| compound | space group | system | method | remark | result | experiment |
|---|---|---|---|---|---|---|
| Ga2Sb2Se3Te3 | Cm | - | PBE+D3(BJ) | doubtful | electronic density of states near the Fermi level (within about 0.2 eV) 0.132 states/eV per atom | - |
| rhombohedral ScCuO₂ | - | under 4.5 GPa pressure | r²SCAN | - | mean atomic volume 12 Å³/atom | ScCuO2 (R-3m) at ambient pressure: volume = 12.75 Å³/atom (diffraction) |
| VO2 | Imma | spins ferromagnetic | DFT-LDA | doubtful: it includes the strain energy of another functional's geometry | formation energy from the elements -2.6 eV/atom | V2O4 (alpha, P21/c): formation enthalpy = -1427.2 kJ/mol (298 K) |
| W₄Ag₃ | #42 | under uniaxial strain of -3% in the [001] direction | EAM (force field) | - | ΔE vs. the undeformed cell 11.71 meV/atom; uniaxial stress σ (positive in tension) -7.439 GPa | - |